Calculated properties

ωB97X-D3(BJ) gives the ligand redistribution BBr3(g) + Zn(C2H5)2(g) → BBr2CH2CH3(g) + Zn(C2H5)Br(g) a reaction entropy at 298 K and 1 bar of 3.2 J/(mol K) and a zero-point contribution to the reaction enthalpy of 4.6 kJ/mol.
r2SCAN+rVV10 gives the BH3 adsorption complex on clean Co(0001) (1.19 intact molecules per nm²) a deformation energy of the surface of 0.10 eV, a deformation energy of the adsorbate of 0.77 eV, an interaction energy of the deformed adsorbate and surface of -3.28 eV, a nonlocal dispersion term of the adsorption energy of -0.21 eV, a zero-point energy change on adsorption of 0.05 eV and a highest harmonic wavenumber of the adsorbate of 2110 cm-1.
r2SCAN+rVV10 predicts that the etch step (*O)3Si(OH) + HF(g) + HF(g) → (*O)2SiF(OH) + *OH + HF(g) (HF breaking the Si-O back bond, with a second HF as the proton's relay) on a-SiO2, surface OH number density = 4.1 per nm² (initial d(Si–O) = 1.60, 1.63, 1.64, 1.64 Å at one Si site, 1.45 nm² supercell) (remark: this method missed its lab check on barriers; one patch of a glass that a learned potential made; one site of one small amorphous model; the surface is metastable, as it has a lower form) has an activation barrier (from the adsorbed state) of 1.01 eV, a transition-state energy (relative to the separated reactants) of -0.06 eV and a reverse barrier (from the adsorbed products) of 1.28 eV.
r2SCAN on PBEsol geometries predicts that randomly placed Ru vacancies in RuAl in Pm-3m (11.8 per 100 lattice sites, or 24% of the Ru sites) has a density of states at the Fermi level of 0.61 states/(eV atom).
r2SCAN-D4//PBE0-D3(BJ) gives the gas-phase reaction Pt(mmp)2 → Pt(mmp) + mmp (mmp: 1-methoxy-2-methyl-2-propoxo) (remark: not checked against measurements) a bond dissociation enthalpy at 298 K of 388.4 kJ/mol.
ωB97M-V//ωB97X-D3(BJ) gives gaseous BBr2(py) (name: dibromo(pyridine)boron) (remark: not checked against measurements) an adiabatic ionization energy of 6.03 eV.
scalar-relativistic MP2 gives the oxygen–manganese neutral-atom pair in isolation (lowest-energy state found, zero impact parameter, as a function of c.m. collision energy) (remark: not checked against measurements) a distance of closest approach (at 1 eV) of 1.259 Å, a distance of closest approach (at 3 eV) of 1.211 Å, a distance of closest approach (at 10 eV) of 1.092 Å, a distance of closest approach (at 30 eV) of 0.924 Å, a distance of closest approach (at 100 eV) of 0.720 Å and a distance of closest approach (at 300 eV) of 0.550 Å.
HSE06 ΔSCF on r2SCAN+rVV10 geometries predicts that an O atom (in ClMoO2; bonded to Mo, and to In of the surface; one of 2 alike) of the adsorbed product of the step MoO2Cl2 → MoO2Cl* + Cl* on clean InP(110) (adsorption density 0.68 nm⁻²) (remark: its lab check passed, but had no case like this; the product may have lower forms; less sure, as electrons probably drifted into a level that the hole pulls down) has a core-level O 1s binding energy (from the vacuum level of the adsorbate-free surface, calibrated to one measured line) of 536.03 eV.
HSE predicts that near-interfacial V_O in an amorphous SiO2/InGaZnO4 bilayer, both layers amorphous (a-SiO2 side, 4.1 Å from interface 1, site with 2 Si nearest neighbors) (remark: one site in one model) has a net spin moment (charge state 0) of 0.00 μB and a shortest distance across the vacancy, Si-Si (charge state 0) of 2.46 Å.
r2SCAN-D4//ωB97X-D3(BJ) predicts that the gas-phase dissociative ionization e⁻ + AlMe(OEt) → AlMe + OEt⁺ (rearranged) + 2 e⁻ (remark: not checked against measurements) has a thermochemical threshold energy at 0 K of 9.90 eV.
LAK on r2SCAN geometries predicts that a Ga atom (bonded to 4 O; 3.68 Å from the defect) at an O vacancy holding one H (charge -1; as H on metal; the missing O was bonded to 2 In and 1 Zn; nearest metals In at 1.9 Å, In at 2.0 Å, In at 2.6 Å, Ga at 3.2 Å and Ga at 3.3 Å) in amorphous phase of InGaZnO4 (270 K/ps quench) (remark: such values missed their lab check; a learned potential made the glass; metals trap two of the electrons, and in HSE06 such forms are almost never as stable as charge +1; includes a lasting rearrangement of the glass; the sign means little, as η is near 1) has a quadrupole coupling C_Q of ⁷¹Ga of 16.7 MHz.
HSE06 at r2SCAN's lattice predicts that a vacancy of O next to interstitial H in alpha-Al2O3 in R-3c (charge -1, C1 symmetry, local vibrational mode: the 3rd highest of 3) has a harmonic wavenumber of 955 cm-1.
HSE06 on r2SCAN+rVV10 geometries gives anatase TiO2 with 1 Be for Ti and 1 W for Ti in 8 formula units (lowest arrangement found, stress-free) (remark: the same calculation in r2SCAN+rVV10 missed its lab check; the rutile cell is partly reconstructed; these methods wrongly put other TiO2 phases below rutile) an energy relative to the rutile phase of -43.7 meV per formula unit.
scalar-relativistic CCSD(T) gives the zinc–yttrium neutral-atom pair in isolation (most stable electronic state found, E = 0 for the dissociated atoms) (remark: not checked against measurements) an interaction energy (0.4 Å apart) of 3558.4 eV, an interaction energy (0.45 Å apart) of 2535.0 eV, an interaction energy (0.5 Å apart) of 1854.5 eV, an interaction energy (0.6 Å apart) of 1043.7 eV, an interaction energy (0.7 Å apart) of 570.0 eV and an interaction energy (0.8 Å apart) of 329.4 eV.
rev-vdW-DF2 gives the reaction RhCl3* + Si* → RhCl2* + SiCl* on Si-terminated MnP-type RhSi(011) (axes b < a < c) (remark: the saddle has no imaginary mode on a rigid slab; the barrier may be too low, as DFT didn't follow the whole path) a Rh-Cl distance in the transition state (breaking bond) of 2.43 Å, a Cl-Si distance in the transition state (forming bond) of 2.49 Å, a net Bader charge on the adsorbate in the transition state of -1.09 e and a zero-point correction to the forward barrier of -0.01 eV.
HSE predicts that the [1-10] asymmetric tilt Σ3 (441)/(225) GB of Si (diamond structure) (remark: not checked against measurements) has a grain boundary energy of 0.506 J/m².
PBEsol ΔSCF on r2SCAN geometries predicts that a nearest-neighbor F_C–P_C pair in 4H-SiC (4H polytype, charge 0, on the C site with 4 Si at 1.89 Å, atom: Si with 2 C at 1.88 to 2.06 Å, 1 F at 2.16 Å, 1 P at 2.27 Å and 1 Si at 2.38 Å, 2.2 Å from the defect) (remark: such values missed their lab check; the frozen core may make Si's shifts 10 to 20% too large) has a core-level Si 2p binding-energy shift (relative to the same site in the perfect crystal) of -0.62 eV and a core-level Si 2p binding-energy shift (relative to the mean over Si's sites in the perfect crystal) of -0.59 eV.
r2SCAN with half a core hole gives the O atom (of those within 4 Å) whose 1s level changes most at an O vacancy (charge 0) in am-Ga2O3 (remark: such values missed their lab check; a learned potential made the glass; some sites include a lasting rearrangement of the glass) a shift of the onset of the O K-edge absorption (relative to the same atom without the defect, mean over 17 sites) of -0.45 eV, a shift of the onset of the O K-edge absorption (relative to the same atom without the defect, lowest of 17 sites) of -1.16 eV, a shift of the onset of the O K-edge absorption (relative to the same atom without the defect, highest of 17 sites) of 0.41 eV, a scatter (1σ) of the shift of the onset of the O K-edge absorption (over 17 sites) of 0.42 eV, a shift of the onset of the O K-edge absorption (relative to the same atom without the defect, mean over the 12 sites where it's bonded to 3 Ga) of -0.38 eV and a shift of the onset of the O K-edge absorption (relative to the same atom without the defect, mean over the 3 sites where it's bonded to 4 Ga) of -0.42 eV.
r²SCAN predicts that a Ga atom (with a share of the trapped electrons; neighbours O at 1.88, 1.97, 2.16 and 2.35 Å; nearest metal Zn at 2.65 Å; 1.62 Å from the defect) at an O vacancy (charge 0; the missing O was bonded to 1 In, 1 Ga and 1 Zn; nearest metals Ga at 1.6 Å, Zn at 1.6 Å, In at 2.0 Å, In at 3.5 Å and Ga at 3.6 Å) in In-Ga-Zn oxide (amorphous, 2:1:2 metal atomic ratio) (remark: not checked against measurements; a learned potential made the glass; with the core hole its sign may differ) has an initial-state Ga 1s binding-energy shift (relative to its element's mean in the defect-free film) of 0.35 eV and an initial-state Ga 1s binding-energy shift (relative to the same atom without the defect) of 0.39 eV.
transition-state theory on optB88-vdW//r2SCAN+rVV10 gives the reaction [C4H9S]* + MoCl5 → Cl* + [C4H9S]MoCl4* at a full inhibitor layer of butanethiol (bound by BuSH → C4H9S* + ½ H2; 5.6 per nm²) on clean TiN(100) (surface cell area 1.78 nm², p = 10 Pa) (remark: not checked against measurements; from a constrained structure, not a true saddle; in the adsorbed product the ligand only bridges to the surface; other bonds change too; the adsorbed precursor is ionized, so this holds only at about one per cell; the product can fall back, so it assumes a further step that takes 1 s; the reference layer relaxed to a lower form; the top may be a constrained point on the way into the layer; with estimated vibrations) a log10 of the net rate per site in s⁻¹, ignoring competing reactions (250 °C) of -20.5, a log10 of the net rate per site in s⁻¹, ignoring competing reactions (400 °C) of -19.2 and a log10 of the net rate per site in s⁻¹, ignoring competing reactions (550 °C) of -18.4.
rev-vdW-DF2 predicts that the decomposition of SiH2Br* into SiH2* and Br* over Si/Ti-terminated TiSi2(131) in the C54 phase (lattice constants ordered a < b < c) has a Si-Br distance in the transition state (breaking bond) of 2.83 Å, a magnitude of the transition state's imaginary frequency (rigid slab) of 69 cm-1, a net Bader charge on the adsorbate in the transition state of -0.76 e and a zero-point correction to the forward barrier of -0.01 eV.
r2SCAN-D4//ωB97X-D3(BJ) gives the gas-phase ion-pair formation e⁻ + BH3(SMe2) → BH2(SMe2)⁺ + H⁻ + e⁻ (remark: not checked against measurements) a thermochemical threshold energy at 0 K of 9.19 eV.
a mean-field microkinetic model on rev-vdW-DF2 (worse than guessing on published processes) gives thermal ALD of NbSi2 on Si-terminated NbSi2(10-12) from NbI5, then SiCl4, then H2 (doses: 10 Pa for 2 s then 100 Pa for 10 s then 100 Pa for 10 s, with 5 s purges) (remark: this model missed its lab check; saturation is unsure, as dense layers rebuild the surface; etching; that may be false, as this functional puts deposition too far uphill; the amount may depend on the film's assumed reach) a net Nb growth per cycle (200 °C) of -5.0 atoms/nm², a net Si growth per cycle (200 °C) of -10 atoms/nm², a net Nb growth per cycle (300 °C) of -5.0 atoms/nm², a net Si growth per cycle (300 °C) of -10 atoms/nm², a net Nb growth per cycle (400 °C) of -5.0 atoms/nm² and a net Si growth per cycle (400 °C) of -10 atoms/nm².
ωB97M-V//ωB97X-D3(BJ) gives the gas-phase silylation Ni(CH2CHCH2)Cp + SiH4 → Ni(SiH3)Cp + CH3CHCH2 (remark: not checked against measurements) an activation enthalpy at 298 K (from separated reactants, triplet path) of 117.2 kJ/mol.
r²SCAN predicts that ZrGa in #141 has a lattice constant a of 3.874 Å and a lattice constant c of 20.474 Å. Experiment gives it a = 3.865, c = 20.56 Å (diffraction).
r2SCAN+rVV10 gives polar orthorhombic (Pca21) ZrO2 with Ce on 6.25% of the cation sites ((001) film at -3% biaxial strain, one quasi-random Zr30Ce2O64 cell) a mean Bader charge of Ce of 2.40 e, a mean Bader charge of Zr of 2.68 e and a mean Bader charge of O of -1.33 e.
r²SCAN gives an In atom (bonded to 5 O and 1 H; to 6 O without the defect; 2.07 Å from the defect) at an O vacancy holding two H (charge 0; as two H on metals; the missing O was bonded to 2 In and 2 Ga; nearest metals Ga at 2.1 Å, In at 2.1 Å, Ga at 2.2 Å, In at 2.5 Å and Ga at 3.3 Å) in amorphous In-Ga mixed oxide with a molar In-to-Ga ratio of 3:1 (remark: not checked against measurements; a learned potential made the glass; with the core hole its sign may differ) an initial-state In 1s binding-energy shift (relative to its element's mean in the defect-free film) of 0.18 eV and an initial-state In 1s binding-energy shift (relative to the same atom without the defect) of 0.14 eV.
CCSD(T)//ωB97X-D3(BJ) gives the reaction RuCl(g) + e⁻ → Ru⁺(g) + Cl⁻(g) + e⁻ (remark: not checked against measurements; an atom's spin-orbit lowering may be too small) a thermochemical threshold energy at 0 K of 7.33 eV.
PBE0-D3(BJ) predicts that gaseous SnCl3(SMe) has a shortest Sn-Cl distance (centre to ligand) of 2.298 Å, a longest Sn-Cl distance (centre to ligand) of 2.311 Å, a Sn-S distance (centre to ligand) of 2.358 Å, an intrinsic atomic orbital charge on the central Sn of 1.20 e and a Bader charge on the central Sn of 1.93 e.
RPBE//rev-vdW-DF2 gives the reaction Rh(Cp)* → Rh* + (Cp)* on Rh(211) (remark: this method puts whole depositions too far uphill) a reaction energy (each species adsorbed separately) of 0.16 eV.
HSE06 on r2SCAN+rVV10 geometries predicts that orthorhombic Pca2_1 Hf0.5Zr0.5O2:Sc (6.25% of cation sites) with compensating vacancies on 1.56% and additional uncompensated vacancies on 3.12% of the O sites (stress-free, single Hf15Zr15Sc2O61 special quasirandom structure, collective polarization reversal through the Pbcm intermediate with oxygen crossing the cation planes) (remark: not checked against measurements) has a switching barrier of 180.2 meV per formula unit.
ωB97M-V//ωB97X-D3(BJ) gives the splitting of a free CuCl(PH3) molecule into neutral Cu(PH3) and Cl fragments (remark: not checked against measurements) a bond dissociation energy at 0 K of 5.01 eV.